First-principles data

According to r2SCAN, intermetallic LaYMg₆ in No. 166 has a volume of 25.4 Å³ per atom.
At the HSEsol level, In₂Te₂S in No. 44 shows a volume of 32.4 Å³ per atom.
At the r2SCAN level, the barium uranium oxide Ba₂UO₅ in No. 15 shows a volume of 18.3 Å³ per atom.
At the r2SCAN level, intermetallic Cu₂₄Al₇Bi in No. 44 shows a volume of 12.5 Å³ per atom.
At the HSE06 level, the lanthanum tin nitride La₃SnN₂ in No. 59 shows a volume of 25.5 Å³ per atom.
At the r2SCAN level, intermetallic CuAl in No. 221 (ISPIN = 1) shows a volume of 12.9 Å³ per atom. As measured, CuAl (C2/m) has a volume of 14.03 Å³/atom (diffraction).
At the r2SCAN level, the zirconium niobium silicide Zr₂NbSi₂ in No. 127 shows a volume of 17.8 Å³ per atom.
According to r2SCAN, intermetallic Ba₄Pd₃ in No. 220 has a volume of 33.8 Å³ per atom.
According to r2SCAN, the sodium strontium bromide NaSrBr₃ in No. 148 has a volume of 34.1 Å³ per atom.
At the r2SCAN level, Lu2Ag2Sn in P4/mbm shows a volume of 22.4 Å³ per atom.
At the r2SCAN level, the lead bismuth indium oxide Pb₈BiIn₁₅O₄₀ in No. 8 shows a volume of 15.2 Å³ per atom.
At the r2SCAN level, CuZr3(P2O7)4 in P1 shows a volume of 14.0 Å³ per atom.
At the r²SCANh level, CdAlSbTe in R3m shows a volume of 31.8 Å³ per atom.
At the HSE06 level, Sb2(TeO3)3 in P21/c shows a volume of 20.1 Å³ per atom.
According to r²SCAN+rVV10, Ba3Au3Zn in C2/m has a volume of 30.5 Å³ per atom.
At the r²SCAN+rVV10 level, Sr2Cu2In in R-3m shows a volume of 30.2 Å³ per atom.
At the HSE06 level, SiTeS in No. 12 shows a volume of 38.3 Å³ per atom.
At the r2SCAN level, the tungsten molybdenum oxide W₄₄Mo₂₀O in No. 8 (ISPIN = 1) shows a volume of 15.7 Å³ per atom.
At the r2SCAN level, intermetallic VCo₂Ni in No. 123 shows a volume of 10.9 Å³ per atom.
According to HSE06, indium oxyhydroxide (InO(OH)) in No. 31 has a volume of 10.0 Å³ per atom. Experimentally, InO(OH) (Pmn21) has a volume of 9.80 Å³/atom (diffraction).
At the r²SCAN+rVV10 level, Zr2GaSb3 in P-4m2 shows a volume of 22.3 Å³ per atom.
At the r2SCAN level, intermetallic Ta₁₁V₄ in No. 136 shows a volume of 17.1 Å³ per atom.
At the r2SCAN level, the lanthanum nickel gallium silicide La₂NiGaSi₂ in No. 25 shows a volume of 21.7 Å³ per atom.
At the r²SCAN+rVV10 level, the barium titanium sulfide Ba₂TiS₄ in No. 62 shows a volume of 27.2 Å³ per atom. In experiments on it, the volume is 27.27 Å³/atom (diffraction).
According to r²SCAN0, the strontium nickel zirconium oxide SrNiZr₇O₁₆ in No. 1 has a volume of 12.5 Å³ per atom.
At the PBEsol level, intermetallic WZnAl₂ in No. 129 shows a volume of 14.5 Å³ per atom.
According to r2SCAN, the lithium manganese nitride Li₂Mn₄N₃ in No. 14 has a volume of 10.8 Å³ per atom.
According to r2SCAN, the thulium tantalum silver carbide Tm₇Ta₈AgC₁₆ in No. 2 (ISPIN = 1) has a volume of 12.7 Å³ per atom.
At the r2SCAN level, the cobalt aluminum oxide Co₄Al₂₀O in No. 111 (ISPIN = 1) shows a volume of 15.1 Å³ per atom.
According to r²SCAN+rVV10, lithium hexafluorogallate (Li₃GaF₆) in No. 146 has a volume of 9.5 Å³ per atom. As measured, Li3GaF6 (C2/c) has a volume of 10.22 Å³/atom (293 K, diffraction).
According to r2SCAN, intermetallic Mg₂CuZn in No. 225 has a volume of 16.2 Å³ per atom.
According to r²SCAN+rVV10, the niobium platinum telluride NbPtTe₅ in No. 63 has a volume of 28.1 Å³ per atom.